1. ZnBe₄Se₅ [Cmc2₁, No. 36]: r2SCAN+rVV10 shear modulus 49 GPa, tensile modulus 122 GPa
2. zinc-blende calcium monotelluride: r2SCAN+rVV10 cell volume per atom 43.7 Å³/atom [experimental value: CaTe (Fm-3m): volume 31.93 Å³/atom (diffraction)]
3. Be₄B₆O₁₃ [I4̄3m, No. 217]: hybrid DFT (HSE06) enthalpy of formation -2.60 eV atom⁻¹
4. Ca₆Bi₂S₉ [Cmcm, No. 63], point defect V_S×: r2SCAN+rVV10 total magnetic moment difference (cell with one vacancy minus perfect cell) 0.00 μB
5. Ti2RuCu [P4/mmm]: DFT (r2SCAN) mass per unit volume 7.54 g/cc, E_hull (compound itself excluded from the hull) 78 meV per atom, cohesion energy 5.30 eV atom⁻¹, N(E_F) 0.97 per eV per atom
6. Si₃Se₂S₄ [Ibam, No. 72]: r2SCAN+rVV10 enthalpy of formation -0.65 eV atom⁻¹
7. h-boron nitride, point defect C_N: the study of a defect (r2SCAN+rVV10, against HSE06's band edges) defect formation energy at mid-gap under the most favorable growth conditions 1.56 eV
8. MnNiRh₂Ga₂ [Immm, No. 71], (110) surface plane: DFT (r2SCAN) work function 4.23 eV
9. hcp xenon, (202̄1) surface plane: r2SCAN+rVV10 ionisation energy 7.89 eV [experimental value: Xe (solid, Fm-3m): ionisation energy 9.8 eV (4.2 K, photoemission)]
10. Cd15Zn16AlPTe31 [P1], (110) surface: DFT (r2SCAN) surface energy 0.28 J m-2
11. Tb6PtBr10 [P-1]: r2SCAN+rVV10 enthalpy of formation -1.91 eV atom⁻¹
12. WMoSe₂S₂ [P6̄m2, No. 187]: hybrid DFT (HSE06) calculated direct gap E_g^dir 1.47 eV, calculated band-gap energy (incl. SOC) 1.22 eV [experimental value: WMoSe2S2 (alloy, P63/mmc): optical gap 1.74 eV (nanostructure, UV-Vis absorbance)]
13. RaZrS₃ [Pnma, No. 62]: r2SCAN+rVV10 calculated direct gap E_g^dir 1.15 eV
14. La₂RuRhGe₂ [P4̄m2, No. 115]: DFT (r2SCAN) mass per unit volume 7.87 g/cc, E_hull (compound itself excluded from the hull) 14 meV per atom, cohesion energy 5.42 eV atom⁻¹, N(E_F) 0.53 per eV per atom
15. CaP₂O₆N₂H₆ [P2₁/c, No. 14]: r2SCAN+rVV10 cell volume per atom 9.5 Å³/atom
16. Na15Sc7Ir8O30 [C2/m]: hybrid DFT (HSE06) calculated E_gap 3.55 eV